tetragonal Ru2Sn3: calculated and measured properties

Lattice constant a
- lab: 6.172 Å (tetragonal Ru2Sn3 type, 298 K)
- calculated, PBEsol: 6.161 Å

Lattice constant c
- lab: 9.916 Å (tetragonal Ru2Sn3 type, 298 K)
- lab: 9.915 Å (chimney-ladder, tP20)
- calculated, PBEsol: 9.896 Å

Volume
- lab: 18.88 Å³/atom (diffraction)
- calculated, PBE: 19.85 Å³/atom
- calculated, r²SCAN: 19.14 Å³/atom
- calculated, PET-MAD-S 1.6 (machine-learned potential): 19.07 Å³/atom
- calculated, PBEsol: 18.78 Å³/atom